Simulation summary

rhombohedral LaPdAg2In4 (R-3m), (10-10) face, film thickness 4.0 Å / r²SCAN+SOC / work function φ 3.91 eV
orthorhombic BiF2Cl (Cmcm), (001) face, film thickness 10.8 Å / HSE06 / CBM depth below vacuum 4.26 eV
Zr6NO2 (Pnnm), (001) surface, 19.4 Å film / LDA / electronic DOS in a window of about ±0.2 eV centered on the Fermi energy 0.630 states/eV per atom
melilite-type Sr2MnGe2O7 / r2SCAN / maximum spin magnetic moment on a single atom 4.189 μB; vs experimental value: ordered moment 3.99 μB (for Mn, 2.5 K, neutron powder diffraction)
monoclinic YSc2N3 (P2_1/m) / MACE-MPA-0 (machine-learned potential) / bulk modulus B0 186 GPa
GaAlB2P4 (Cm), (010) surface, 8.7 Å film / optB88-vdW / CBM depth below vacuum 4.79 eV
brownmillerite-type Ca2Al2O5, Gd replacing Ca, 1 of 8 replaced / PBEsol / unit cell dimension a 14.41 Å / b 5.392 Å / unit-cell parameter c 5.241 Å / average nearest-neighbor distance at the 7-coordinate dopant site 2.439 Å / volumetric strain based on volume per atom 0.738 %
CaTa2O6 (C2/m), (010) surface, 5.7 Å film / HSE06 / ionization potential 7.38 eV
TlSe-type In0.5Ga0.5Se (I4/mcm), (100) face, film thickness 4.1 Å / LDA / CBM depth below vacuum 5.23 eV
orthorhombic YNiGa (Pnma), (010) face, film thickness 4.2 Å / rev-vdW-DF2 (remark: doubtful: it includes the strain energy of another functional's geometry) / specific surface energy 1.55 J/m^2
monoclinic ordered WS0.5Te1.5 (Pm), Sb replacing W (site 2 of 4), 25% Sb substitution / r²SCAN+D3(BJ) / unit cell dimension a 6.217 Å / b 3.438 Å / unit-cell parameter c 14.24 Å / average nearest-neighbor distance at the 2-coordinate dopant site 2.589 Å / volumetric strain based on volume per atom 2.687 %
Zr2CoNiSi2 (Pmc21) / r2SCAN / E_form -0.87 eV/atom
YNb2B6, film with its surfaces parallel to the (10-10) planes, approximately 14 Å in thickness, {11-20}-oriented with respect to the parent hexagonal axes / r2SCAN / electronic DOS in a window of about ±0.2 eV centered on the Fermi energy 0.208 states/eV per atom
rock salt HfN (Fm-3m) / PBEsol / electronic DOS in a window of about ±0.4 eV centered on the Fermi energy 0.291 states/eV per atom
tetragonal Mg3Pt12Bi (P4/mmm) / r2SCAN / electronic DOS in a window of about ±0.4 eV centered on the Fermi energy 0.641 states/eV per atom
Rh3Co4 (R3m), (11-20) surface, 6.5 Å film / vdW-DF-C09 (remark: doubtful: it includes the strain energy of another functional's geometry) / specific surface energy 3.07 J/m^2
orthorhombic Pd2Ni3PtSi4 (Amm2) / r2SCAN / average distance d_avg from Pt to the 13 nearest atoms 2.713 Å
rhombohedral CdZn2S3 (R3m), (11-20) face, film thickness 5.8 Å / BLYP / CBM depth below vacuum 3.12 eV
cubic TaWCr2 (Fm-3m), (110) face, film thickness 6.4 Å / r2SCAN / average nearest-neighbor distance ⟨dNN⟩ 2.576 Å / height difference between the highest and lowest nuclei in the film 4.370 Å / minimum nearest-neighbour distance 2.551 Å
trigonal ordered Si0.5Ge0.5BiTe3 (P31m) / BEEF-vdW / arithmetic mean of the Voigt and Reuss shear moduli 6.56 GPa / Young's modulus (Voigt–Reuss–Hill average) 16.34 GPa / highest phonon frequency at q = 0 for the cell used in the calculation 382.9 cm-1 / isotropic Poisson ratio (VRH) 0.246
monoclinic Au7AgIn2Sb2 (C2/m), Bi replacing Sb, 1 of 4 replaced / r²SCAN+SOC / electronic DOS in a window of about ±0.4 eV centered on the Fermi energy 0.392 states/eV per atom
monoclinic ordered Mg0.5Zn0.5Se0.75Te0.25 (Cm), (010) face, film thickness 8.3 Å / HSE06 / CBM depth below vacuum 3.27 eV
monoclinic ordered In0.5Al0.5P0.5Sb0.5 (Cc), (010) face, film thickness 4.2 Å / r2SCAN / specific surface energy 0.51 J/m^2
1T-NbTe2 (P-3m1), isolated sheet, 1L nanosheet / HISS / work function φ 4.81 eV